Computed values

compound, symmetry, system, observed, theory, remark, calculated energy gap [eV]
orthorhombic Co2Pd3, "Cmmm, No. 65", spins 120° spiral, -, hybrid DFT (HSE06), -, 0.00
rhombohedral BBe2HO3, "R-3c, No. 167", +3% biaxial strain in the (0001) plane, -, hybrid DFT (HSE06), -, 7.51
rhombohedral MoN3TaW, "R3, No. 146", +0.75% uniaxial strain along [0001], -, OFR2, -, 0.00
BaCoZnAl, R3m, -, -, hybrid DFT (HSE06), -, 0.00
tetragonal GeTaTi, "P4/nmm, No. 129", -, -, DFT (r2SCAN), -, 0.00
monoclinic AlGaO8V2, "Cm, No. 8", -, -, hybrid DFT (HSE06), -, 3.69
Cd2MgSe3, Immm, on the lattice of Ca2MgSe3, -, hybrid DFT (HSE06), -, 0.70
Sr2RuS4, I4/mmm, at 4 GPa, -, HSE12, -, 0.00
PbMgSn2SeS3, Cm, on the lattice of PbCdSn2SeS3, -, hybrid DFT (HSE06), -, 0.89
orthorhombic GeO4Zr, "Cmmm, No. 65", -, -, GW (G0W0@LDA), -, 3.19
monoclinic AgAlSc4Zn2, "C2/m, No. 12", R-3m order, -, BEEF-vdW, -, 0.00
monoclinic Hg6S7Se2TeZn4, "Pm, No. 6", on the lattice of Cd6Zn4Se2TeS7, -, hybrid DFT (HSE06), -, 0.25
monoclinic S2Se2SnZr, "C2/m, No. 12", -, -, HSE06+D3(BJ), -, 0.49
3R-WS2, R3m, +0.5% uniaxial strain along [1-100], "unstrained WS2 (3R, R3m): optical gap 2.07 eV", GFN1-xTB (tight binding), doubtful: it relaxed to a cell whose proportions differ from the given one's by over 8%, 1.78
monoclinic Cd5MgSTe5, "Cm, No. 8", -, -, AM05, -, 0.00
monoclinic CoCu3Ni4, "P2/m, No. 10", +2% biaxial strain in the (001) plane, -, DFT (PBEsol), -, 0.00
Ag2AuSb4, C2/m, "+1% biaxial strain in the (001) plane, other dimensions held", -, TM, -, 0.00
KAgCdS2, P2/c, -, "KAgCdS2 (alloy, P-3m1): band gap 1.92 eV (diffuse reflectance)", r2SCANh, -, 2.98
monoclinic CdPbSe4Sn2, "P2/m, No. 10", -, -, HSE12s, -, 0.00
Al5NAs2P2, R3m, -, -, hybrid DFT (HSE06), -, 0.67
rhombohedral B2BaGa2O7, "R32, No. 155", -, -, PBEsol+D3(BJ), -, 4.01
TiMoMn4, F-43m, -0.8% biaxial strain in the (001) plane, -, v2-sregTM, -, 0.00
K3Mg2F7, I4/mmm, -3% biaxial strain in the (001) plane, -, r2SCAN0, -, 10.55
CaMg2S3, Immm, -, -, GLLB-SC, -, 5.43
orthorhombic Ag2HgS4Si, "Pmn2_1, No. 31", -, -, PBE0, -, 2.42
PbGd2NiO5, Immm, -, -, DFT (r2SCAN), -, 0.24
cubic F6In2MoNa, "Fm-3m, No. 225", -, -, hybrid DFT (HSE06), -, 2.65
orthorhombic Ag2BaSe2SiTe2, "Fmm2, No. 42", +3% uniaxial strain along [001], -, hybrid DFT (HSE06), -, 1.40
triclinic Cd2PbSe4Zn, "P1, No. 1", P1 order with 58% unlike pairs, -, hybrid DFT (HSE06), -, 1.61
tetragonal Nb7Si, "I4/mmm, No. 139", -, -, SOGGA11, -, 0.00
rhombohedral Be2Hg2MgTe5, "R3m, No. 160", -, -, DFT (PBEsol), -, 0.59
triclinic C6H12N2S4, "P-1, No. 2", -, -, r2SCAN+D3(BJ), -, 0.61